First-principles data

Crystal	Space group	System	observed	Theory	Remark	Result
Ge₂Sb₂Te₅	Cm, monoclinic	-	Ge2Sb2Te5 (layered tetradymite-like, P-3m1): formation enthalpy -96.16 kJ/mol (298 K, silver-saturated, extrapolated from 455-505 K, EMF of galvanic cells)	rev-vdW-DF2	-	E_form -0.09 eV per atom
ordered CdS₀.₇₅Se₀.₂₅	R3m, rhombohedral	biaxially strained by +1% in the (0001) plane	-	Stillinger-Weber (force field)	-	V/N 25.9 Å3/atom
Si₆Ge₅Sn	Cm, monoclinic	-	-	GFN1-xTB (tight binding)	-	bulk modulus K 76 GPa
ZnSiO₃	Ibam, orthorhombic	+3% biaxial strain parallel to (001), zero out-of-plane strain	-	optB88-vdW	-	theoretical E_gap 3.22 eV
SrPtSb	P6̄m2, hexagonal	-	-	r2SCAN	-	V/N 26.9 Å3/atom
ε-TaN	P6̄2m, hexagonal	+3% biaxial strain parallel to (0001), zero out-of-plane strain	-	PBEsol	-	E_strain 45.75 meV/atom; mean biaxial stress (tension positive) 20.59 GPa
MnFePdNi5	Immm	-	-	PBEsol	-	bulk modulus K 211 GPa
rock-salt CdS	Fm3̄m, cubic	-	CdS (wurtzite, P63mc): formation enthalpy -35.7 kcal/mol, or -0.774 eV/atom (298 K)	PET-MAD-S 1.6 (machine-learned potential)	-	E_form -0.75 eV per atom
In2HfZrSi2	P-3m1	-	-	PBEsol	doubtful: it includes the strain energy of another functional's geometry	E_form -0.06 eV per atom
WTi₂VO₈	Pmmm, orthorhombic	-1.5% [100] uniaxial strain	-	PBEsol	-	magnetic moment per atom 0.15 μ_B/atom
Mg₂SnSiN₄	I4̄, tetragonal	-	-	HSE06@PBE	-	theoretical E_gap 3.39 eV
MnZnO₂	P1, triclinic	-	-	rigid-ion Morse (force field)	doubtful	V/N 12.6 Å3/atom
TiTaNbN3	P3m1	at 10 GPa	-	PBEsol	-	(V − V0)/V0 -2.839 %
LuNbO₄	P4̄m2, tetragonal	-	-	SCAN	doubtful	electron band mass 0.67 mₑ
RbAgI₂	P3̄m1, trigonal	under an applied pressure of 4 GPa	-	HSE06	-	theoretical E_gap 3.56 eV
half-Heusler HfPdSn	F-43m	-	volume 20.83 Å³/atom (diffraction)	revPBE	-	V/N 21.9 Å3/atom
MnFe₂Co	Pmmm, orthorhombic	-	-	PBE+D2	doubtful: it includes the strain energy of another functional's geometry	E_form 0.03 eV per atom
In₂GaAl₃N₆	P3m1, trigonal	under an applied pressure of 10 GPa	-	HSE06@PBE	-	theoretical E_gap 2.30 eV
B2 TiRu	Pm3̄m, cubic	biaxially strained by +3.6% in the (111) plane	-	r2SCAN	-	lowest optical phonon frequency at Γ (imaginary shown as negative) 201.2 cm⁻¹
β-tin Si	-	-	Si (diamond, Fd-3m): highest zone-centre phonon 519.5 cm⁻¹ (Raman)	PET-OMat-S (machine-learned potential)	without LO-TO splitting	top zone-centre optical mode 313 cm⁻¹
Sr₂BiTaO₆	Pmm2, orthorhombic	-	-	r2SCAN	-	electron band mass 2.09 mₑ
Al3P2As	P3m1	-	-	MS2	-	electron band mass 0.33 mₑ
MgCdTe2	R3m	-	-	PBEsol	-	E_form -0.60 eV per atom
SnO	-	sheet	-	LDA	-	mh* (harmonic average over directions) 1.103 mₑ
Cu₂InGaTe₄	I4̄, tetragonal	-	Cu2InGaTe4 (alloy, I-42d): band gap 1.27 eV (film, optical absorption)	PBE	-	theoretical direct band gap 0.282 eV
BiSb	R3m, rhombohedral	-	-	PBE	-	V/N 34.4 Å3/atom
SrZnF₄	Cmc2₁, orthorhombic	with the lattice vectors of BaZnF₄	-	r2SCAN	doubtful	mh* (harmonic average over directions) 2.514 mₑ
Ag3VO4	P-1	+3% biaxial strain in the (001) plane	unstrained Ag3VO4 (C2/c): volume 14.55 Å³/atom (153 K, diffraction)	PBEsol	doubtful: it relaxed to a cell whose proportions differ from the given one's by over 8%	V/N 14.4 Å3/atom
LiAg₂Ge	Fm3̄m, cubic	-	-	PBEsol	-	bulk modulus K 81 GPa
Co₃Ni₂Si₁₀	Immm, orthorhombic	-	-	PBE	-	V/N 13.0 Å3/atom
TlSbO₃	R3̄, rhombohedral	with the lattice vectors of KSbO₃	-	LDA	-	mh* (harmonic average over directions) 1.032 mₑ
RuCo3Si8	C2/m	-	-	PBEsol	-	V/N 13.1 Å3/atom